DFT results

YbPb₃ in Pm3̄m
functional: PBEsol
V/N: 27.9 Å³ per atom
experiment: volume = 28.82 Å³/atom (diffraction)

Ga₄Se₃S in Cm
functional: LDA
V/N: 22.9 Å³ per atom

Ta₂Ti₃NbMo₁₀ in Amm2
functional: r2SCAN
V/N: 16.0 Å³ per atom

Y₆AsS₅ in C2/m
functional: r2SCAN+SOC
V/N: 21.7 Å³ per atom

VTe₂H in R3m
functional: r2SCAN+D3(BJ)
V/N: 18.5 Å³ per atom

Sc₃Ru₂PdIn₃ in P6̄2m
functional: r2SCAN
V/N: 18.9 Å³ per atom

In₆Te₃SeS₄ in P1
functional: PBEsol
V/N: 25.2 Å³ per atom

Ag2AlGaSTe3 in P1
functional: PBEsol
V/N: 27.3 Å³ per atom